1. GeSn in Pmma: DFT-r2SCAN bulk modulus 54 GPa
2. tetragonal Cs2FeF5 in P4/mmm: r2SCAN+rVV10 formation energy -2.94 eV per atom
3. tetragonal iron platinum in P4/nmm: DFT-r2SCAN (remark: doubtful: it relaxed to a cell whose proportions differ from the given one's by over 8%) magnetic moment 1.74 μB per atom; vs observed: FePt (P4/mmm): net moment = 1.7 μB/atom
4. hexagonal bismuth telluride bromide in P6_3mc: r2SCAN+rVV10 calculated band gap 1.41 eV; vs observed: BiTeBr (P3m1): optical gap = 0.55 eV (light polarised E parallel to c)